Calculated properties

Cu2In2SeS3 (C2) by HSE06 -> theoretical electronic band gap 1.09 eV [observed: CuInSe0.5S1.5 (alloy, I-42d): band gap = 1.33 eV (film, 295 K, optical transmission)]
K8Pb3SnCl16 (C2/m) by G0W0 with spin-orbit coupling -> theoretical electronic band gap 4.87 eV
AlO<sub>9</sub>V<sub>3</sub> (C2/c) by DD-r2SCANH -> theoretical electronic band gap 5.09 eV
thortveitite-type magnesium pyroarsenate by HSE06 -> theoretical electronic band gap 5.56 eV
Ba2CdTe3 (Pnma) by r2SCANh -> theoretical electronic band gap 2.34 eV
AsBiS<sub>3</sub> (Pna2<sub>1</sub>) by DD-r2SCANH with spin-orbit coupling -> theoretical electronic band gap 1.58 eV
Ca2MoO5 (C2) by DD-r2SCANH with spin-orbit coupling -> theoretical electronic band gap 5.66 eV
MgCdZn2Te4 (I-4) by DD-r2SCANH with spin-orbit coupling -> theoretical electronic band gap 2.35 eV